{"formula": "Hg2TeSe", "sg": "P-4m2, no. 115", "xc": "Stillinger-Weber (force field)", "ΔE_mix vs. F-43m HgTe and F-43m HgSe [meV/atom]": 8.210}
{"formula": "Li2O", "sg": "Fm-3m, no. 225", "xc": "SCAN", "mean atomic volume [A^3/atom]": 8.2, "lab value": "volume 8.19 Å³/atom (diffraction)"}
{"formula": "zinc-blende GaN", "sg": "F-43m", "xc": "PET-OMAD-S (machine-learned potential)", "B_0 [GPa]": 179, "lab value": "GaN (P63mc): bulk modulus 180 GPa"}
{"formula": "Al2InN3", "sg": "I-4m2, no. 119", "case": "(001)-plane biaxial strain: -1.5%", "xc": "HSE06@PBE", "computed smallest direct gap [eV]": 2.932}
{"formula": "HfRuPtSi2", "sg": "I-4m2", "xc": "PBEsol", "resistivity ρ at 300 K [micro-ohm cm]": 21.8}
{"formula": "Nb2WTa", "sg": "Fm-3m, no. 225", "xc": "PBEsol", "lowest optical phonon frequency at Γ (imaginary shown as negative) [cm-1]": 146.4, "electron-phonon coupling constant λ": 0.633, "electron mean free path at 300 K [nm]": 5.953}
{"formula": "Zn2MgO3", "sg": "I-4m2, no. 119", "xc": "PET-MAD-S 1.6 (machine-learned potential)", "mean atomic volume [A^3/atom]": 11.8}
{"formula": "Cr", "sg": "Im-3m", "xc": "PBEsol", "remark": "doubtful", "B_0 [GPa]": 284, "lab value": "bulk modulus 160.2 GPa"}
{"formula": "NiCoSi4", "sg": "R-3m, no. 166", "xc": "r2SCAN", "electronic DOS in a window of about ±0.2 eV centered on the Fermi energy [states/eV per atom]": 0.169}
{"formula": "rutile GeO2", "case": "+4.5% biaxial strain parallel to (100), zero out-of-plane strain", "xc": "optB86b-vdW", "strain energy [meV/atom]": 59.22, "mean biaxial stress (tension positive) [GPa]": 20.48}
{"formula": "orthorhombic SiS2", "case": "uniaxial strain ε = +2.4% along [100]", "xc": "r²SCAN+rVV10", "strain energy [meV/atom]": 0.187, "applied uniaxial stress (σ > 0 for tension) [GPa]": 0.125}
{"formula": "zinc-blende GaAs", "case": "external pressure of 2 GPa", "xc": "PBEsol", "ν_H": 0.263, "longitudinal sound speed in the polycrystalline material [km s⁻¹]": 5.033, "transverse acoustic velocity v_T in polycrystalline form [km s⁻¹]": 2.853, "θ_D^el [K]": 336.7, "lab value": "GaAs (F-43m) at ambient pressure: Poisson's ratio 0.24, longitudinal speed of sound 5150 m/s, transverse speed of sound 3.35 km/s (single crystal, 300 K, piezoelectrically active shear mode), Debye temperature 345 K (calorimetric, low-temperature T^3 limit of the heat capacity)"}